Computed values

- Au1 F9 Li2 Rb3 (P3̄m1, No. 164): r2SCAN heat of formation -2.4 eV/atom
- Dy1 Pt1 Si1 (Pnma, No. 62): r2SCAN heat of formation -1.3 eV/atom
- C₈H₇IO₂Ru (P1̄, No. 2): r2SCAN+rVV10 heat of formation -0.2 eV/atom
- C7H12Li2O11S (P-1): r2SCAN+rVV10 heat of formation -1.0 eV/atom
- Sc3CrMn8 (P1): r2SCAN heat of formation -0.1 eV/atom
- Al1 Rh6 V1 (P4/mmm, No. 123): r2SCAN heat of formation -0.5 eV/atom
- LaZn4Ga3 (P4/mmm): r2SCAN heat of formation -0.4 eV/atom
- K4Re2OCl10 (I4/mmm): r2SCAN+rVV10 heat of formation -1.7 eV/atom
- Fe2 Ga5 Hf4 (P2/m, No. 10): r2SCAN heat of formation -0.3 eV/atom
- Ag1 Pd3 Zr2 (P4mm, No. 99): r2SCAN heat of formation -0.6 eV/atom
- Cu1 Pd4 Ta1 (C2/m, No. 12): r2SCAN heat of formation -0.3 eV/atom
- Ac1 Be1 F6 K1 (P2₁/m, No. 11): r2SCAN heat of formation -3.9 eV/atom
- Co1 La1 O3 (Pnma, No. 62): r2SCAN+U heat of formation -2.5 eV/atom [measured: Co1 La1 O3 (R-3c): formation enthalpy = -1232 kJ/mol (powder, 298.15 K, acid solution calorimetry)]
- K2 O14 Te2 U3 (P1̄, No. 2): r2SCAN heat of formation -2.6 eV/atom
- ordered Ge₀.₅Si₀.₅O₂ (I4̄, No. 82): r2SCAN heat of formation -2.4 eV/atom
- Ca2 Po3 Sr1 (Immm, No. 71): r2SCAN+rVV10 heat of formation -1.7 eV/atom
- Nb1 O16 Rh3 Sr8 (I4̄2m, No. 121): r2SCAN heat of formation -2.5 eV/atom
- ordered Rb₀.₅K₀.₅HgBr₃ (R3, No. 146): r2SCAN+rVV10 heat of formation -1.1 eV/atom
- O16 V9 Zn3 (C2, No. 5): r2SCAN+U heat of formation -2.4 eV/atom
- Au4 Ba3 (R3̄, No. 148): r2SCAN heat of formation -0.8 eV/atom
- Hg1 Te1 Tl2 (R3̄m, No. 166): r2SCAN+rVV10 heat of formation -0.2 eV/atom
- Sr2GaIrO6 (C2/m): r2SCAN heat of formation -2.1 eV/atom
- Ni4AuGa3 (P4/mmm): r2SCAN heat of formation -0.3 eV/atom
- Ti4Rh7Si6 (Im-3m): r2SCAN heat of formation -0.9 eV/atom
- Ca1 Ce1 O8 Pa2 (I4̄m2, No. 119): r2SCAN heat of formation -3.8 eV/atom
- Mn3FeIr4 (Pmmm): r2SCAN heat of formation -0.4 eV/atom
- Mo4 V1 W3 (Pmmm, No. 47): r2SCAN heat of formation -0.1 eV/atom
- La8Bi4AsTe3 (R-3m): r2SCAN+rVV10 heat of formation -1.6 eV/atom
- Ga2 Sc3 Zn4 (C2/m, No. 12): r2SCAN heat of formation -0.5 eV/atom
- Ba3Bi (P21/m): r2SCAN+rVV10 heat of formation -0.7 eV/atom
- Np1 O6 U2 (P3̄m1, No. 164): r2SCAN+U heat of formation -3.7 eV/atom
- Ag4 La3 Sn2 (C2/m, No. 12): r2SCAN heat of formation -0.6 eV/atom